DFT results

Compound & Symmetry & System & Method & Remark & Result & measured \\
\hline
barium fluorogermanate & No. 166 & - & WC & - & volume 13.7 Å³ per atom & volume = 13.63 Å³/atom (diffraction) \\
1T-lithium titanium disulfide & - & +1.6% (11-20) biaxial strain & GGA-PBE & - & volume 16.4 Å³ per atom & unstrained LiTiS2 (P-3m1): volume = 16.03 Å³/atom (diffraction) \\
HgZnTe2 & No. 156 & - & GGA-PBEsol & - & elastic constant C44 14.79 GPa; Poisson's ratio (Hill average) 0.329; longitudinal speed of sound in a polycrystal 3.119 km/s; transverse speed of sound in a polycrystal 1.575 km/s; elastic Debye temperature 167.0 K & - \\
TiTaWAl5 & No. 123 & - & optB86b-vdW & - & volume 15.8 Å³ per atom & - \\
tantalum monoarsenide & No. 109 & - & MS2 & - & volume 17.0 Å³ per atom & - \\
AlB2N2P & No. 156 & -1.5% (0001) biaxial strain & GGA-PBEsol & without LO-TO splitting & highest zone-center phonon frequency 1041 cm⁻¹ & - \\
SrMg2N2 & P-3m1 & +0.8% uniaxial strain along [11-20] & HSE06@PBE & - & theoretical smallest direct gap 2.940 eV & - \\
Mo3Ag & No. 223 & - & LDA & - & volume 15.1 Å³ per atom & - \\